DFT results

According to r2SCAN meta-GGA, tetragonal TiPd5Sb (space group P4/mmm, no. 123) has a lattice parameter along the a axis of 3.958 Å, a c lattice constant of 7.474 Å, a ρ of 9.953 g/cm^3 and a nearest-neighbor distance averaged over all atoms of 2.713 Å.
At the HSE06 hybrid DFT level, orthorhombic Zr3Co4Ge4 (space group Immm, no. 71) ((001) biaxial strain, ε = -2.4%) shows a volume of 14 Å3/atom.
At the r2SCAN meta-GGA level, C15 ZrCr2 (space group Fd-3m) shows a D(E) averaged from about 0.2 eV below to about 0.2 eV above E_F of 0.603 states/eV per atom.
At the HSE06 hybrid DFT level, InB3As2Sb2 (space group P-4m2) shows a lowest ω_opt(Γ) (< 0 if imaginary) of 61.70 cm-1.
According to r2SCAN meta-GGA, orthorhombic HfTa2CN2 (space group Immm, no. 71) has a ρ of 14.35 g/cm^3, a nearest-neighbor distance averaged over all atoms of 2.192 Å, a lattice parameter along the a axis of 3.172 Å, a b lattice parameter of 4.468 Å, a c lattice constant of 9.476 Å and a ⟨d_NN⟩ (Ta site, 6-fold coordination) of 2.228 Å.
According to DFT (PBEsol), LuVO4 (space group Cmcm) (remark: without LO-TO splitting) has a highest optical phonon frequency at Γ of 935 cm-1. Experiment gives LuVO4 (I41/amd) a highest zone-centre phonon of 899 cm⁻¹ (Raman).
At the HSE06 hybrid DFT level, trigonal LaY2NC2 (space group P-3m1, no. 164) ((0001) biaxial strain, ε = -1%) shows a theoretical E_gap of 0.0 eV.
At the DFT (PBEsol) level, trigonal AuAgF6 (space group P312, no. 149) (remark: without LO-TO splitting) shows a highest optical phonon frequency at Γ of 563 cm-1.
At the MACE-MPA-0 (machine-learned potential) level, Co2IrAl3 (space group P4/mmm) (remark: without LO-TO splitting) shows a highest optical phonon frequency at Γ of 368 cm-1.
According to PET-OMAD-S (machine-learned potential), HfMoGaC (space group P-3m1) has an enthalpy of formation of -0.5 eV per atom.
According to DFT-LDA, rhombohedral Li2Pb2PSb (space group R3m, no. 160) has a D(E) averaged from about 0.2 eV below to about 0.2 eV above E_F of 0.264 states/eV per atom.
At the HISS+SOC level, monoclinic Sb6S3Se2Te4 (space group Cm, no. 8) shows a theoretical smallest direct gap of 0.403 eV.
At the DFT (PBEsol) level, rhombohedral In3Al2P2Sb3 (space group R3m, no. 160) ((0001) biaxial strain, ε = +3%) (remark: without LO-TO splitting) shows a highest optical phonon frequency at Γ of 411 cm-1.
At the HSE06 hybrid DFT level, Mn2CoB2 (space group Cmmm) shows a theoretical E_gap of 0.0 eV.
According to HISS+SOC, trigonal LaCu2InO4 (space group P-3m1, no. 164) ((0001) biaxial strain, ε = -1.5%) has a lowest ω_opt(Γ) (< 0 if imaginary) of 33.77 cm-1.
According to rVV10, CH3Cl (space group Cmc21) (at 6 GPa) has a volume of 9 Å3/atom.